Computed values

According to HSE06, ErSi2 [P6/mmm] (remark: not the ground state) has a mean density of states in a window of roughly ±0.2 eV centred on EF of 0.526 states/eV per atom, a degree of spin polarisation around EF of -5.28 % and a maximum site-projected spin moment of 3.037 μ_B.
At the MACE-MPA-0 (machine-learned potential) level, Ti3Ru2CoAl3 [P-62m] shows a Hill shear modulus of 46.10 GPa, an E_Hill of 125.0 GPa, a C11 of 196.2 GPa, a C12 of 136.8 GPa, a C13 of 105.7 GPa and a C33 of 214.0 GPa.
According to r2SCAN, KGaPH [P3m1] has a lowest q = 0 optical phonon frequency ν_opt (minus sign if imaginary) of 111.3 cm^-1, an average high-frequency dielectric constant of 5.864, an orientationally averaged refractive index in the long-wavelength limit of 2.422 and an optical birefringence (extraordinary minus ordinary) of -0.529.
At the r2SCAN level, Ti3TaAl2C2 [P3m1] (at the lattice parameters of Ti3TaIn2C2) shows a mean NN distance of 2.359 Å and a ⟨d⟩ from the Al site to its 12 NNs of 3.057 Å.
Experiment gives Cu2Sn0.5Si0.5S3 (alloy, Cc) a band gap of 1.4 eV. According to r2SCAN+SOC, Cu4SnSiS6 [Cm] has a calculated bandgap energy of 0.54 eV.
According to HSE06, SrHfP2O8 [P-3] has a C13 of 30.41 GPa, a C33 of 83.99 GPa, a C44 of 45.04 GPa, a Poisson's ratio (Voigt–Reuss–Hill average) of 0.250, an aggregate compressional wave velocity VP of 5.195 km/s and a shear sound speed (polycrystalline) of 3.000 km/s.
At the WC level, Mg2LaNbO6 [I4/m] (remark: doubtful: it includes the strain energy of another functional's geometry) shows a formation energy from the elements of -2.46 eV atom⁻¹.
According to LDA, ordered CaS0.8Se0.2 [C2/m] (remark: without LO-TO splitting) has an ω_max(Γ) of 288 cm^-1.
According to PBEsol+D3(BJ), alpha-oxygen (3 GPa) has a calculated bandgap energy of 1.11 eV.
At the PET-OMAD-S (machine-learned potential) level, Ta2CrIr [P4/mmm] (-3.6% biaxial strain in the (001) plane) (remark: without LO-TO splitting) shows an ω_max(Γ) of 265 cm^-1.
At the PBEsol level, IrNiSi2 [Pmn21] shows a lowest q = 0 optical phonon frequency ν_opt (minus sign if imaginary) of 101.2 cm^-1.
At the r2SCAN level, Rh3PtB4 [C222] shows a mean density of states in a window of roughly ±0.4 eV centred on EF of 0.575 states/eV per atom and a maximum zone-centre vibrational frequency of the computational cell of 695.3 cm^-1.
According to SevenNet-0 (machine-learned potential), MgSc2ZrO6 [R3] has a formation energy from the elements of -3.32 eV atom⁻¹.
At the HSE06 level, LiLaS2 [I41/amd] (at the lattice parameters of LiYS2) shows a mean NN distance of 2.705 Å and a ⟨d⟩ from the La site to its 6 NNs of 2.756 Å.
According to PET-OMAD-S (machine-learned potential), Lu2ZrN3 [P-3m1] has a C44 of 162.1 GPa, a Poisson's ratio (Voigt–Reuss–Hill average) of 0.210, an aggregate compressional wave velocity VP of 6.230 km/s, a shear sound speed (polycrystalline) of 3.776 km/s and a Debye temperature from elastic constants of 538.0 K.
In experiments on Pt (Fm-3m), the plasma energy is 6.6 eV (300 K, infrared Drude fit). At the r2SCAN level, Pt [Fm-3m] shows a mean density of states in a window of roughly ±0.4 eV centred on EF of 1.482 states/eV per atom, a Drude ħω_p (rms average over x, y and z) of 8.848 eV and a direction-averaged ρλ of 3.613 10⁻¹⁶ Ω m².
At the PBEsol level, chalcopyrite ZnGeSb2 shows a C44 of 35.19 GPa, a Poisson's ratio (Voigt–Reuss–Hill average) of 0.275, an aggregate compressional wave velocity VP of 3.972 km/s, a shear sound speed (polycrystalline) of 2.214 km/s and a Debye temperature from elastic constants of 241.5 K.
At the r2SCAN level, MgZr2Rh [P4mm] (at 4.5 GPa) shows a volume of 18.8 Å3/atom.
In the lab, unstrained Sb (rhombohedral beta-antimony, R-3m) shows a highest zone-centre phonon of 150.1 cm⁻¹ (Raman microscopy). At the HSE06 level, A7 elemental antimony (biaxial ε∥ = +0.5%, (11-20) plane) (remark: without LO-TO splitting) shows an ω_max(Γ) of 168 cm^-1.
At the PBEsol level, HfPtSn2S8 [C2/m] shows a lowest q = 0 optical phonon frequency ν_opt (minus sign if imaginary) of -67.81 cm^-1.
At the optB88-vdW level, BaAgGa3 [I4mm] (+0.8% biaxial strain in the (001) plane) shows a calculated bandgap energy of 0.00 eV.
According to r2SCAN, Y3PdAg2 [P4/mmm] (1.5 GPa) has a change in cell volume of -1.798 %.
According to N12, MgIn2 [C2/c] has a mean density of states in a window of roughly ±0.2 eV centred on EF of 0.434 states/eV per atom.
According to TASK, BeMn3Te4 [Cm] has a maximum site-projected spin moment of 4.352 μ_B.